| Crystal | Space group | Functional | Result | experimental value |
|---|---|---|---|---|
| InZnLi₃Ge₂ | R3m | r2SCAN+rVV10 | magnetic moment 0.0 μB per atom | - |
| Ni₂B | Fddd | r²SCAN | shear modulus μ 107 GPa; modulus of elasticity in tension 285 GPa | - |
| VMnF₄ | Cmmm | r2SCAN+U | computed E_g (direct) 2.20 eV | - |
| Mo₃ThCs₂O₁₂ | R3 | r²SCAN | V/N 19 Å^3/atom | Mo3ThCs2O12 (Pnnm): volume = 19.08 Å³/atom (293 K, diffraction) |
| Cs4SnF6 | Cm | HSE06 | computed E_g (direct) 4.85 eV | - |
| LiSbO₃ | R3̄ | an optimally tuned hybrid (PBE-based) | SR exact-exchange weight from optimal tuning 25.6 %; WF spread Ω for the orbital used to tune the hybrid 0.90 Å² | - |
| NaMgAs | P4/nmm | HSEsol | V/N 23 Å^3/atom | volume = 23.18 Å³/atom (diffraction) |
| Be₆C₂N | I4/mmm | r²SCAN | formation energy per atom -0.2 eV/atom | - |
| FeCo2Si2 | I4/mmm | PBE | crystallographic density D_x 6.04 g/cm3; E_compound − E_competing phases 379 meV per atom; cohesive energy (E_coh) 4.94 eV/atom; electronic density of states at the Fermi level N(E_F) 0.44 per eV per atom | - |
| FeCoCa₂O₆ | P2₁/c | r2SCAN+U | crystallographic density D_x 4.55 g/cm3; electronic density of states at the Fermi level N(E_F) 0.02 per eV per atom | - |
| Co₂BaOS₂ | Pmmn | r²SCAN | maximum atomic magnetic moment μ_max 2.13 μB; net magnetization 0.00 T; energy change from FM to the most stable non-FM ordering -116 meV per magnetic atom | - |
| InBa₂O₃F | P4/nmm | r2SCAN+rVV10 | computed energy band gap 2.9 eV | band gap = 4.28 eV (powder, diffuse reflectance) |